First-principles data

formula & symmetry & system & measured & theory & remark & result \\
\hline
Ca$_3$GaO & #221 & lead on the gallium site, 1 in 7 & - & r²SCAN & - & length of lattice vector a 4.779 Å; average of the 12 shortest interatomic distances from the doping site 3.399 Å; relative change in volume per atom 0.574 % \\
MgPb$_2$SSe$_2$(010) surface & #44 & 5.9 Å film & - & HISS & - & computed band gap 1.87 eV \\
Ca$_4$Cu & #221 & gold on the copper site, 1 in 8 & - & PBEsol+D3(BJ) & doubtful & D(E) averaged from about 0.4 eV below to about 0.4 eV above E$_F$ 1.058 states/eV per atom \\
CmAs(001) surface & #225 & 5.8 Å film & - & HISS & - & D(E) averaged from about 0.2 eV below to about 0.2 eV above E$_F$ 0.059 states/eV per atom; spin polarization near the Fermi level 84.71 %; highest spin moment of any atom 6.834 Bohr magnetons \\
CMo$_2$ & #140 & - & - & PET-OMat-S (machine-learned potential) & - & atomic volume 11.8 Å³/atom \\
Al$_4$As$_7$Ga$_3$ & #8 & neutral arsenic monovacancy (site 6 of 7), 28-atom cell & - & HSE06 & - & computed max. energy gap near E$_F$ 0.626 eV; computed ε(lowest unoccupied) − ε(highest occupied) 0.000 eV \\
half-Heusler AsIrTi(110) surface & - & 8.3 Å film & - & HSE06 & - & computed band gap 0.50 eV \\
GaScY & - & (100)-oriented film, about 8 Å thick (on the ordered crystal's own axes), with In for the outermost Ga & - & HSEsol & - & D(E) averaged from about 0.2 eV below to about 0.2 eV above E$_F$ 1.137 states/eV per atom \\
ordered TaMo$_{0.5}$W$_{0.5}$SiC$_3$ & #8 & - & - & PET-OMAD-S (machine-learned potential) & - & incompressibility 219 GPa \\
ordered HfS$_{1.5}$Se$_{0.5}$ & #156 & neutral sulfur monovacancy (site 3 of 3), 24-atom cell & - & HSE12 & - & computed ε(lowest unoccupied) − ε(highest occupied) 0.000 eV \\
Co$_4$Ge$_2$Si$_2$Zr$_3$ & #71 & neutral cobalt-on-germanium antisite defect, 33-atom cell & - & HISS & - & D(E) averaged from about 0.4 eV below to about 0.4 eV above E$_F$ 0.329 states/eV per atom \\
Ge$_5$S$_4$Se$_8$Sn & - & nanosheet & - & WC & - & computed band gap 0.17 eV \\
BaO$_6$RhSb & #149 & - & - & TASK & - & highest spin moment of any atom 1.148 Bohr magnetons \\
NbPtSi(001) surface & #62 & 14.7 Å film & - & PBEsol & - & work function Φ 4.55 eV \\
ClH$_2$HgN & #51 & - & - & rVV10 & - & computed direct gap E$_g$,dir 2.383 eV \\
Mo$_3$NbS$_4$Se$_4$ & #25 & - & - & HLE17 & - & D(E) averaged from about 0.4 eV below to about 0.4 eV above E$_F$ 0.364 states/eV per atom \\
AtBrMg & #12 & nanosheet, 2 layers & - & optPBE-vdW & doubtful & hole conductivity effective mass (directional harmonic mean) 0.432 m₀ \\
L21 GaNi$_2$V(110) surface & - & 4.0 Å film & - & HSE06 & - & computed band gap 0.00 eV \\
Ba$_3$O$_9$Ta$_2$Ti & #164 & - & - & r²SCAN & - & ΔH$_f$ -3.28 eV atom⁻¹ \\
Cl$_2$Hg$_5$O$_4$ & #72 & neutral interstitial oxygen, 44-atom cell & - & HSE06 & - & computed max. energy gap near E$_F$ 1.395 eV; computed ε(lowest unoccupied) − ε(highest occupied) 1.395 eV \\
CrIr3 & Pm-3m & Rh substituting for Ir, 1 in 24 & - & PBEsol & - & D(E) averaged from about 0.4 eV below to about 0.4 eV above E$_F$ 0.765 states/eV per atom; spin polarization near the Fermi level 36.03 %; cell spin magnetic moment 9.575 Bohr magnetons; highest spin moment of any atom 1.646 Bohr magnetons \\
AlBeLa$_3$S$_7$ & #173 & tin on the aluminum site, 1 in 4 & - & PBEsol & - & cell spin magnetic moment 0.978 Bohr magnetons; highest spin moment of any atom 0.204 Bohr magnetons \\
CoFe$_2$Mn$_2$NiPd$_2$ & #69 & - & - & r²SCAN & - & magnetization M 2.08 μB/atom \\
CeCuOS & #129 & - & volume = 16.06 Å³/atom (diffraction) & PBEsol & - & atomic volume 15.3 Å³/atom \\
ZrPdZn11 & P-1 & neutral Zn vacancy (next to 2 Pd and 8 Zn), 26-atom cell & - & r²SCAN & - & mean outward relaxation of the nearest neighbours around the defect -0.091 Å; largest atomic shift in the host crystal 0.152 Å \\
Mo$_2$RhTa$_3$ & #123 & chromium on the molybdenum site, 1 in 8 & - & MACE-MPA-0 (machine-learned potential) & - & substitution energy 0.48 eV \\
CCrN$_4$Ti$_4$ & #12 & neutral carbon-on-nitrogen antisite defect (next to 2 Cr and 4 Ti), 30-atom cell & - & PBEsol+DMFT & not the ground state & largest persistent d-electron local moment in the paramagnet 1.786 Bohr magnetons; largest instantaneous d-shell moment m$_{inst}$ 2.374 Bohr magnetons \\
Al$_2$IrLa(110) surface & #63 & 7.8 Å film & - & optB88-vdW & - & work function Φ 3.96 eV \\
Ti4GaGeN2 & P-6m2 & - & - & PBEsol & - & second-order elastic constant C$_{33}$ 311.5 GPa; second-order elastic constant C$_{44}$ 133.4 GPa; Poisson's ratio (Voigt–Reuss–Hill average) 0.248; longitudinal wave speed c$_L$ in a polycrystal 7.334 km s⁻¹; transverse wave speed c$_T$ in a polycrystalline solid 4.244 km s⁻¹; Debye temperature from elastic constants 603.2 K \\
Sn3Si3CGe5 & Cm & P substituting for Ge (site 1 of 5), 1 in 15 & - & PBEsol & - & substitution energy -0.11 eV \\
GeHfS(100) surface & #129 & 3.6 Å film & - & HSE06 & doubtful: it includes the strain energy of another functional's geometry & surface energy σ 0.87 J m-2 \\
L10 CoNi & P4/mmm & (110) surface, 6.9 Å film & - & PBEsol & - & mean distance to the closest neighbouring atom 2.368 Å; slab thickness between the outermost nuclei 5.053 Å; minimum nearest-neighbour distance 2.352 Å \\